{"formula": "B3 Co1 Hf3 Ru2", "sg": "Amm2", "case": "+2% biaxial strain in the (100) plane, other dimensions held", "xc": "MACE-MPA-0 (machine-learned potential)", "energy relative to the unstrained cell [meV/atom]": 15.58, "mean in-plane stress, positive in tension [GPa]": 9.333}
{"formula": "Ge2 Pt3 Si1 Ta3", "sg": "P-6", "case": "on the lattice of Ta3Co3Ge2Si", "xc": "LDA (VWN)", "density of states at the Fermi level [states/eV per atom]": 0.649}
{"formula": "K2 Na2 O7 V2", "sg": "P6₃/mmc", "xc": "DFT (r2SCAN)", "largest spin moment on one atom [μB]": 0.000}
{"formula": "ScAlO₃ (scandium orthoaluminate)", "sg": "R3", "xc": "DFT-PBE", "energy of formation [eV/atom]": -3.16}
{"formula": "B1 magnesium sulphide", "xc": "DFT (LDA)", "hole mass (harmonic mean over directions) [m_e]": 0.482}
{"formula": "ordered Ge₀.₅Si₀.₅O₂", "sg": "Ima2", "case": "at 3 GPa", "xc": "DFT-PBEsol", "remark": "doubtful", "hole mass (harmonic mean over directions) [m_e]": 2.041}
{"formula": "titania-II", "sg": "Pbcn", "case": "+1% biaxial strain in the (100) plane", "xc": "rigid-ion Morse (force field)", "volume [Å³/atom]": 10.5, "measured": "unstrained TiO2 (P42/mnm): volume = 10.41 Å³/atom (diffraction)"}
{"formula": "Hf6 Ni1 Sb2", "sg": "P-62m", "case": "-0.5% biaxial strain in the (0001) plane", "xc": "DFT-PBE", "density of states within about 0.2 eV of the Fermi level [states/eV per atom]": 0.586}
{"formula": "orthorhombic chromium orthovanadate", "xc": "DFT-PBE", "remark": "not the ground state; doubtful: it includes the strain energy of another functional's geometry", "energy of formation [eV/atom]": -2.22}
{"formula": "Mg4 Mn1 Y1", "sg": "Cmcm", "xc": "DFT-PBE", "net moment [μB/atom]": 0.54}
{"formula": "Hg2CdSeTe2", "sg": "I-4m2", "case": "on the lattice of Hg2ZnSeTe2", "xc": "DFT-PBE", "mean distance to the nearest neighbour [Å]": 2.736, "mean distance from the Cd site to its 4 nearest neighbours [Å]": 2.792}
{"formula": "Ag2 Ni1 O6 Si2", "sg": "Fdd2", "xc": "PBE+U", "lattice constant a [Å]": 7.722, "lattice constant b [Å]": 21.90, "lattice constant c [Å]": 7.239}